Within PBEsol, TaWMo in Fmm2 is found to have a mean atomic volume of 16.2 Å³ per atom.
Within PET-OMat-S (machine-learned potential), CoAuSi2 (cobalt gold silicide) in Pmn21, no. 31 is found to have a mean atomic volume of 14.3 Å³ per atom.
Ga4AlP4N in Cm, no. 8 was studied in SevenNet-0 (machine-learned potential), where its mean atomic volume equals 19.1 Å³ per atom.
Within MACE-MPA-0 (machine-learned potential), the Mg-Cd-Cu compound Mg3CdCu8 in P-4m2, no. 115 is found to have a mean atomic volume of 14.6 Å³ per atom.
L12 Pd3Pt in Pm-3m was studied in SevenNet-0 (machine-learned potential), where its mean atomic volume equals 15.5 Å³ per atom.
rock-salt ScN in Fm-3m was studied in r2SCAN, where its mean atomic volume equals 11.4 Å³ per atom. Experimentally, ScN (Fm-3m) has a volume of 11.39 Å³/atom (diffraction).
Within SevenNet-l3i5 (machine-learned potential), Mg2STe in Cm, no. 8 is found to have a mean atomic volume of 28.4 Å³ per atom.
AlIn7O12 (aluminum indium oxide) in P1, no. 1 was studied in PBEsol, where its mean atomic volume equals 11.8 Å³ per atom.
Within PET-OMAD-S+D3(BJ) (machine-learned potential), chalcopyrite AgInSe2 is found to have a mean atomic volume of 26.4 Å³ per atom. Experiment gives it a volume of 27.27 Å³/atom (diffraction).
Within MACE-MPA-0 (machine-learned potential), TaNbCN in P3m1, no. 156 is found to have a mean atomic volume of 11.3 Å³ per atom.
Within MACE-MPA-0 (machine-learned potential), PbNbO3 (lead niobium oxide) in Pm-3m, no. 221 is found to have a mean atomic volume of 14.0 Å³ per atom.
Ga6P3SbAs2 in C2, no. 5 was studied in r2SCAN, where its mean atomic volume equals 22.4 Å³ per atom.
Within PBE, B3 AlP is found to have a mean atomic volume of 20.9 Å³ per atom.
Within PBEsol, TiSi (titanium silicide) in Cmmm, no. 65 is found to have a mean atomic volume of 14.1 Å³ per atom.
Within MACE-MPA-0 (machine-learned potential), Mg8S6TeSe in Pm is found to have a mean atomic volume of 25.0 Å³ per atom.
Within PBE, Au2PbP2 (gold lead phosphide) in Cmcm, no. 63 is found to have a mean atomic volume of 21.8 Å³ per atom. As measured, it has a volume of 20.64 Å³/atom (diffraction).
Within r2SCAN+rVV10, CdMgZn2S3Se in Cm, no. 8 is found to have a mean atomic volume of 22.2 Å³ per atom.
Within PBE, IrPtCu2Al8 in P422 is found to have a mean atomic volume of 15.6 Å³ per atom.
ScSbSe2Te in R3m, no. 160 was studied in PBE+D3(BJ), where its mean atomic volume equals 26.2 Å³ per atom.
Within LDA, HfTiC2 (hafnium titanium carbide) in P3m1, no. 156 is found to have a mean atomic volume of 13.0 Å³ per atom.
Within PBE, PtNiGeSi in P21/m, no. 11 is found to have a mean atomic volume of 14.6 Å³ per atom.
Within PBE, the Ni-Ga-Sn compound Ni3Ga2Sn2 in C2/m, no. 12 is found to have a mean atomic volume of 16.7 Å³ per atom.
Hg2MgS2Se in I-4m2, no. 119 was studied in PBEsol, where its mean atomic volume equals 25.6 Å³ per atom.
Within SevenNet-l3i5 (machine-learned potential), Gd8O8SeS3 in P-3m1, no. 164 is found to have a mean atomic volume of 17.6 Å³ per atom.